compound, symmetry, case, theory, remark, theoretical energy band gap [eV], lab value
hexagonal GaYO3, P63cm, -, HSEsol, -, 4.80, -
Bi2GeSe4, R3m, -, HSE06, -, 0.43, -
Sr8O7(O2), Immm, no spin, r2SCAN, -, 3.61, -
Mg56Si7N48Te, F222, -, r2SCAN, -, 0.15, -
Cd2GeO4, Pnma, start: r²SCAN, GW (G0W0@r²SCAN), -, 3.66, "optical gap = 3.15 eV (taken as an indirect transition, at an unstated temperature, from photoelectrolysis spectra)"
Pr4TlK3Te8, R-3m, -, HSE06, 4f levels left out, 1.74, -
HfCs2O3, Cmc21, -, DD-r²SCANH with spin-orbit coupling, -, 6.19, -
Ag3BO3, R-3c, -, r2SCAN, -, 1.21, -
Sn2Cd2Sb3As, C2, -, HSE06, -, 0.16, -
GaMg2AgS4, Pmn21, -, G0W0 with spin-orbit coupling, -, 3.90, -
ZnNi9O10, P-1, -, r²SCAN+U, -, 3.04, -
ZnSr2Si2O7, P-421m, -, HSE06, -, 5.81, -
Lu16NbV15O64, I-4m2, -, HSE06, -, 4.53, -
Ruddlesden–Popper Sr3Ti2O7, I4/mmm, -, r²SCAN+U, -, 2.52, "band gap = 3.22 eV (powder, photoelectrochemical photocurrent spectrum)"
PaScBa2O6, Fm-3m, -, HSE06, -, 5.41, -
SbO5P, C2/c, -, HSE06, -, 4.81, -
Zr3SiO8, I-42m, -, PBE0, -, 6.47, -
MoGa15Si8Te8, C2, -, HSE06, -, 0.15, -
HfSmF7, P21, -, HSE06, 4f levels left out, 9.18, -
In2TeSe2, R-3m, -, r2SCAN, -, 0.00, -
Zr15MnSi16, C2, -, LDA, -, 0.00, -
KNF5, P-1, -, HSE06, -, 4.50, -
Mg4SiS6, Cc, -, HSE06, -, 3.81, -
In3BiTe2, P-3m1, -, r²SCAN+rVV10, -, 0.00, -
CdCu2GeSe3S, Cm, -, HSE06, -, 1.06, -
Pd2CaSi2, I4/mmm, -, r²SCANh, -, 0.00, -
ThCu2K2Te4, C2/m, -, DD-r²SCANH with spin-orbit coupling, -, 1.25, -
SnNaN, P63mc, -, HSE06+D3, -, 1.98, -
ReCa4N4, P-1, -, r2SCAN, -, 0.20, -
Ti2PbO6, C2/m, -, DD-r²SCANH with spin-orbit coupling, -, 2.50, -
V2HfO6, Pbcn, -, r²SCANh, -, 1.46, -
GaCuMn, P63/mmc, -, r2SCAN, -, 0.00, -